Simulation summary

GeZrO$_4$ (P$\bar{4}$m2, tetragonal) was studied in LAK (remark: doubtful: it includes the strain energy of another functional's geometry), where its heat of formation equals -2.58 eV atom⁻¹.
Ba$_2$ZrTiO$_6$ (Fm$\bar{3}$m, cubic) (+0.5% biaxial strain parallel to (001)) was studied in DFT-PBEsol, where its computed band gap equals 2.33 eV. In the lab, unstrained Ba2ZrTiO6 (alloy, Pm-3m) shows a band gap of 3.3 eV (diffuse reflectance).
Zr$_2$NbCN$_2$ (I4mm, tetragonal) was studied in PET-OMat-S (machine-learned potential), where its mean atomic volume equals 12.0 Å³ per atom.
Fe2CoNi (Fm-3m) was studied in EAM (force field), where its lowest Γ-point phonon frequency excluding acoustic modes (imaginary reported as negative) equals 214.0 cm^-1.
beta′-AgZn (Pm$\bar{3}$m, cubic) (applied [001]–[110] shear of +0.75%) was studied in DFT-PBEsol, where its computed band gap equals 0.00 eV. As measured, unstrained AgZn (phase not stated) has a band gap of 0 eV (metallic, no gap).
wurtzite CdTe was studied in Stillinger-Weber (force field) (remark: without LO-TO splitting), where its highest optical phonon frequency at Γ equals 204 cm^-1. Measurements on CdTe (F-43m) find a highest zone-centre phonon of 141 cm⁻¹ (Raman scattering).
Sc$_2$TiSiO$_7$ (Cm, monoclinic) (-1.2% biaxial strain parallel to (001)) was studied in rigid-ion Morse (force field), where its mean atomic volume equals 12.3 Å³ per atom.
Within PET-MAD-S 1.6+D3(BJ) (machine-learned potential), AlBNP (P$\bar{6}$m2, hexagonal) (applied [1$\bar{1}$00]–[11$\bar{2}$0] shear of +1.5%) is found to have a strain energy of 1.543 meV per atom and a σ$_{shear}$ of 2.229 GPa.
Within SCAN, LiAg$_3$ (I4/mmm, tetragonal) (+0.5% biaxial strain parallel to (001)) is found to have a near-Fermi-level density of states (DOS, window half-width ≈ 0.2 eV) of 0.278 states/eV per atom and an average electron speed at the Fermi level of 11.27 10⁵ m/s.
AlBN$_2$ (P$\bar{6}$m2, hexagonal) was studied in PBE+D3(BJ), where its mean atomic volume equals 13.1 Å³ per atom.
ScGaAl$_2$N$_4$ (P$\bar{4}$2m, tetragonal) was studied in DFT-PBE, where its mean atomic volume equals 11.9 Å³ per atom.
daubréelite (FeCr$_2$S$_4$) (P = 2 GPa) was studied in DFT-PBE, where its mean atomic volume equals 16.9 Å³ per atom. Experimentally, FeCr2S4 (Fd-3m) at ambient pressure has a volume of 17.83 Å³/atom (diffraction).
Cd$_2$MgZnSe$_4$ (P222$_1$, orthorhombic) was studied in MACE-MPA-0 (machine-learned potential), where its modulus of rigidity (Hill average) equals 16.56 GPa and its E$_{Hill}$ equals 44.15 GPa.
Within PET-OMat-S (machine-learned potential), HfGe$_4$SiN$_8$ (C2/m, monoclinic) (uniaxial strain ∥ [001]: -0.75%) is found to have a mean atomic volume of 10.5 Å³ per atom.
Within PET-OMat-S (machine-learned potential), Mn$_2$OSe (R$\bar{3}$m, rhombohedral) is found to have a mean atomic volume of 16.1 Å³ per atom.
Cs2NaAlCl6 (Fm-3m, #225) (-1% (001) biaxial strain) was studied in DFT-PBEsol, where its mean atomic volume equals 26.2 Å³ per atom.